Calculated properties

compound; space group; case; method; theoretical band-gap energy [eV]; experiment
hafnium tin oxide (HfSn2O6); P-31m; -; DSH; 5.75; -
intermetallic Ti3Cu2In3; P-62m; ε_biax = -0.8% in the (0001) plane; HSE06; 0.00; -
α-GeSe; -; +1.5% [010] uniaxial strain; TM; 0.98; unstrained GeSe (orthorhombic, Pnma): band gap = 1.16 eV
CdGaSSb; R3m; +3% equibiaxial strain in (11-20), other strain components zero; r2SCAN; 0.15; -
SrMg3PbN4; Cm; -; LDA; 0.40; -
BiGeLiTe3; P3m1; -; SCAN0; 1.75; -
V2OH2F2; C2/c; +3.6% shear strain between [010] and [001]; r²SCAN0; 4.02; -
intermetallic TiPd; P4/mmm; -; HSE06; 0.00; -
Br6CsI; P-1; -; MGGAC; 2.43; -
C12H7NO3; P-1; -; rVV10; 1.81; -
sodium lithium zinc sulfide (NaLiZnS2); P3m1; -; GW (G0W0@HSE06); 4.00; NaLiZnS2 (alloy, P-3m1): band gap = 3.41 eV (UV-Vis transmission)
gadolinium copper fluoride (GdCuF6); R-3m; -; r²SCAN0; 4.44; -
IrN2; P21/c; -0.5% uniaxial strain along [010]; MS1; 0.47; -
B3In2N5; I-4m2; -; AM05; 0.72; -
zirconium silicide (Zr2Si); I4/mmm; -; PBEsol; 0.00; Zr2Si (tetragonal, I4/mcm): band gap = 0 eV (metallic, no gap)
lead oxide (Pb3O4); P4_2/mbc; ε_biax = +1% in the (100) plane; HSE06; 2.06; unstrained Pb3O4 (red lead, P42/mbc): band gap = 2.14 eV
beryllium manganese telluride (BeMn3Te4); P-4m2; -; PBEsol; 0.67; -
moganite (SiO2); C2/c; -; PBEsol; 5.67; SiO2 (quartz, P3121): band gap = 9.3 eV (single crystal, 298 K, indirect)
Cl3OP; Pmn2_1; -; GW (G0W0@HSE06); 8.91; -
gallium aluminum arsenide (Ga4Al3As7); C2; C2-ordered, unlike-pair fraction 48%; rev-vdW-DF2; 0.89; -
C2F2O4Xe; P-1; lattice fixed to that of XeN2O4F2; HSE06+D3(BJ); 5.46; -
vanadium molybdenum carbide (V3MoC4); Imma; -; HSE06; 0.00; -
AlIS; P2_1/m; -; DD-RSH-CAM; 3.14; -
F2H2Sn; C2/c; -; r²SCAN+D3(BJ); 5.61; -